Crystal & Symmetry & System & Method & Remark & Average volume per atom [Å³ per atom] & experiment \\
\hline
LaCuSi$_{3}$ & I4mm & - & PBEsol & - & 17.3 & - \\
RuPt & P4/mmm & - & optB88-vdW & - & 14.8 & - \\
Zn5Cu4 & I4/mmm & at 16 GPa & r2SCAN+D3(BJ) & - & 11.2 & - \\
β-BiTaO$_{4}$ & - & - & vdW-DF3-opt1 & - & 13.4 & BiTaO4 (Pnna): volume = 13.72 Å³/atom (diffraction) \\
HfZrCSb & P-6m2 & - & PET-OMat-S (machine-learned potential) & - & 17.8 & - \\
K$_{2}$Li$_{2}$SeTe & P4mm & under uniaxial strain of -2.4% in the [110] direction & mBEEF & - & 26.7 & - \\
MgLa$_{2}$ & Cmcm & +0.5% (001) biaxial strain & HSE06 & - & 34.7 & - \\
Ag$_{3}$CuIn$_{2}$ & Pm & - & SevenNet-0 (machine-learned potential) & - & 18.5 & - \\
AgCuIn2Te4 & I-4 & at 2 GPa & PET-OMat-S+D3(BJ) (machine-learned potential) & - & 30.4 & - \\
In$_{4}$BiSb$_{3}$ & P-43m & - & PET-OMAD-S (machine-learned potential) & - & 35.3 & - \\
Ir4GeSi & P4mm & - & vdW-DF3-opt2 & - & 14.8 & - \\
Ag$_{2}$HgGeS$_{2}$Te$_{2}$ & Fmm2 & - & r2SCAN & - & 27.7 & - \\
LaNi2B2 & C2/c & - & MACE-MPA-0 (machine-learned potential) & - & 13.1 & - \\
Au$_{2}$GaAlSe$_{4}$ & I-42m & - & optPBE-vdW & - & 25.7 & - \\
Au$_{4}$Si & Im-3m & - & AM05 & - & 19.1 & - \\
filled β-cristobalite-type CsTaN$_{2}$ & - & - & N12-SX & - & 22.2 & - \\
SnPbS$_{2}$ & Pm & - & r2SCAN+rVV10 & - & 25.0 & - \\
Zr$_{2}$Nb$_{2}$CB$_{3}$ & Cmmm & - & r2SCAN & - & 13.0 & - \\
AgGa$_{2}$AsSe$_{2}$ & I-4m2 & - & PET-MAD-S 1.6 (machine-learned potential) & - & 24.3 & - \\
SiC & Imm2 & - & SCAN0 & - & 11.1 & SiC (27-layer polytype, R3m): volume = 10.34 Å³/atom (diffraction) \\
TiPt4Al & Cmmm & +2% biaxial strain in the (001) plane & PBEsol & - & 15.0 & - \\
NiSc$_{2}$S$_{4}$ & C2/m & - & rVV10 & not the ground state & 19.5 & - \\
Nb$_{2}$Pt & I4/mcm & -1.6% (001) biaxial strain & r2SCAN & - & 17.3 & - \\
MgHgZn$_{2}$Se$_{4}$ & R3m & - & LDA & - & 24.3 & - \\
Ta$_{5}$Pt & Cmmm & - & PBEsol & - & 17.1 & - \\
LaGa & P2$_{1}$/m & - & PBEsol & - & 26.5 & - \\
MgZn$_{2}$O$_{3}$ & Cc & - & MACE-MPA-0+D3(BJ) (machine-learned potential) & - & 12.0 & - \\
Ni$_{4}$SnSiO$_{8}$ & F-43m & - & r2SCAN & - & 10.2 & - \\
La$_{4}$Y$_{4}$Bi$_{3}$Sb & I4mm & - & HSE06 & - & 32.2 & - \\
BeZnS$_{2}$ & P3m1 & under uniaxial strain of -2% in the [1-100] direction & r2SCAN & - & 16.8 & - \\
BaLaScHfO$_{6}$ & R3 & - & OFR2 & - & 14.9 & - \\
ScAgS2 & P-421m & - & r2SCAN+rVV10 & - & 19.1 & - \\